[rMS-RPBEl] Mg4PdSn (I422, tetragonal), lattice fixed to that of Mg4PdAl: calculated band-gap energy = 0.00 eV
[HSE12s+SOC] WVGe2Si2 (Cm, monoclinic): calculated band-gap energy = 0.00 eV
[DFT-HSE06] Sc3WO (Pm-3m, cubic): calculated band-gap energy = 0.00 eV
[v2-sregTM] SrCa3Te2S2 (Cmmm, orthorhombic): calculated band-gap energy = 2.02 eV
[WC] Pb2SeTe (Pmmn, orthorhombic) (remark: doubtful: the gap is so narrow that the bands may be crossed or inverted): calculated band-gap energy = 0.06 eV; vs measured: PbSe0.5Te0.5 (alloy, Fm-3m): band gap 0.3 eV (300 K, optical gap)
[HISS] La2PdZn2 (C2/m, monoclinic): calculated band-gap energy = 0.00 eV
[TASK] SiS2 (P4_2/nmc, tetragonal), lattice fixed to that of GeS2: calculated band-gap energy = 2.57 eV
[DFT-r2SCAN] RbInSbH (P3m1): calculated band-gap energy = 1.01 eV
[HSEsol] Ba2Mg3Zn (R-3m, rhombohedral): calculated band-gap energy = 0.00 eV
[optPBE-vdW] MgPb2S3 (Immm, orthorhombic): calculated band-gap energy = 0.77 eV
[HSE06+D3(BJ)] WTiSe3Te (P3m1, trigonal), biaxially strained by -3% in the (0001) plane: calculated band-gap energy = 0.00 eV
[DFT-HSE06] MgMnCo4Au2N2 (I4/mmm, tetragonal): calculated band-gap energy = 0.00 eV